Computed values

Cs2I5Li3 (space group C2/m, No. 12), pressurized to 4 GPa | PBEsol | cell length a 15.74 angstrom | cell parameter along the b axis 4.333 angstrom | unit-cell edge length c 9.906 angstrom | ρ_calc 4.985 g/cm3 | mean nearest-neighbour (NN) spacing 2.814 angstrom | smallest first-neighbour distance of lithium 2.593 angstrom; vs lab value: Cs2I5Li3 (C2/m): a = 16.668, b = 4.721, c = 10.987 Å (on the paper's own axes)